Computed values

Compound & Space group & Case & Functional & Result & observed \\
\hline
rhombohedral K1 N3 & R-3m, rhombohedral & +6.75% [1-100]/[11-20] shear strain & hybrid DFT (HSE06) & calculated smallest direct gap 5.675 eV & - \\
cubic K1 O3 Ta1 & Pm-3m, cubic & -1.2% strain applied along the [001] axis & hybrid DFT (HSE06) & calculated smallest direct gap 4.225 eV & unstrained K1 O3 Ta1 (Pm-3m): smallest direct gap = 4.35 eV (single crystal, spectroscopic ellipsometry) \\
orthorhombic Hf1 O4 Sn1 & Cmmm, orthorhombic & external pressure of 3 GPa & N12-SX & calculated smallest direct gap 4.487 eV & - \\
BaPbWO6 & P312 & - & HISS & calculated smallest direct gap 3.323 eV & - \\
rhombohedral double perovskite Ba2BiSbO6 & - & external pressure of 2 GPa & HISS & calculated smallest direct gap 4.616 eV & - \\
Ag2ZnSiS4 & I-4 & - & hybrid DFT (HSE06) & calculated smallest direct gap 2.995 eV; hole mass (harmonic mean over directions) 0.917 m_e & Ag2ZnSiS4 (Pc): optical gap = 3.28 eV \\
monoclinic Li3 O4 Ta1 & C2/m, monoclinic & -1% biaxial strain parallel to (001) & hybrid DFT (HSE06) & calculated smallest direct gap 4.028 eV & unstrained Li3 O4 Ta1 (alloy, Fm-3m): smallest direct gap = 4.95 eV (diffuse reflectance) \\
cubic ZnS & - & +3% strain applied along the [110] axis & GLLB-SC & calculated smallest direct gap 3.474 eV & unstrained ZnS (sphalerite, F-43m): band gap = 3.6 eV (at Γ) \\
tetragonal C1 Ga2 S1 & I-42d, tetragonal & -3.6% biaxial strain in (100), no Poisson relaxation & hybrid DFT (HSE06) & calculated smallest direct gap 2.273 eV & - \\
tetragonal As2 Cd1 & I4122, tetragonal & external pressure of 1.5 GPa & HSE06@PBE & calculated smallest direct gap 1.415 eV & - \\
orthorhombic ordered In0.5Al0.5BAs2 & Pmm2, orthorhombic & - & r2SCANh & calculated smallest direct gap 0.953 eV & - \\
tetragonal rutile SnO2 & - & external pressure of 10 GPa & DFT-LDA & calculated smallest direct gap 1.799 eV & SnO2 (tetragonal, P42/mnm) at ambient pressure: band gap = 3.6 eV \\